| compound | space group | case | observed | method | remark | result |
|---|---|---|---|---|---|---|
| tetragonal O2Ta | I4_1/amd, #141 | pressure: 6 GPa | - | PW91 | - | density of states within about 0.2 eV of the Fermi energy 0.210 states/eV per atom |
| rhombohedral Al3As5In2 | R3m, #160 | +1% equibiaxial strain in (0001) | - | GFN1-xTB (tight binding) | - | E(ε) − E(0) 1.350 meV/atom; mean in-plane stress (negative in compression) 0.912 GPa |
| rhombohedral CoNi4Si10 | R-3m, #166 | pressure: 3 GPa | - | DFT (PBEsol) | - | a-axis lattice constant 3.771 Å; c-axis lattice parameter 46.17 Å; mass per unit volume 5.034 g cm⁻³; average nearest-neighbor distance 2.290 Å; distance from silicon to the closest atom in its first coordination shell 2.251 Å; longest Si–X distance (X = first-shell neighbor) 2.660 Å |
| trigonal GeSiSn | P3m1, #156 | +2.4% strain applied along the [0001] axis | - | DFT (PBE) | - | mean atomic volume 27.0 Å^3/atom |
| corundum-type In2S3 | - | - | volume = 21.83 Å³/atom (diffraction) | DFT (PBE) | - | mean atomic volume 22.9 Å^3/atom |
| rutile O2Sn | - | +2% strain applied along the [001] axis | unstrained O2Sn (P42/mnm): volume = 11.91 Å³/atom (diffraction) | DFT-LDA | - | mean atomic volume 12.2 Å^3/atom |
| monoclinic F10Hg2MnNi | P2_1/c, #14 | - | - | DFT (r2SCAN) | - | net magnetization 0.36 μ_B/atom |
| rhombohedral CaO6Sn2Zn | R3, #146 | - | - | SevenNet-l3i5 (machine-learned potential) | - | G_VRH 43.35 GPa; Young's modulus (Voigt–Reuss–Hill average) 114.9 GPa; stiffness matrix element C11 233.1 GPa; stiffness matrix element C12 113.4 GPa; stiffness matrix element C13 58.40 GPa; stiffness matrix element C33 128.9 GPa |
| rock-salt CTi | Fm-3m, #225 | - | volume = 10.13 Å³/atom (diffraction) | optB86b-vdW | - | mean atomic volume 10.1 Å^3/atom |
| RhPtCuAl3 | Pmmm | - | - | DFT (PBEsol) | - | formation enthalpy -0.44 eV per atom |
| hexagonal As2Cl2CrV | P-6m2, #187 | - | - | DFT-LDA | - | theoretical energy gap 0.00 eV |
| rhombohedral InO3Y | R32, #155 | - | - | DFT (PBEsol) | doubtful | direction-averaged hole mass mh (harmonic mean) 1.918 m_0 |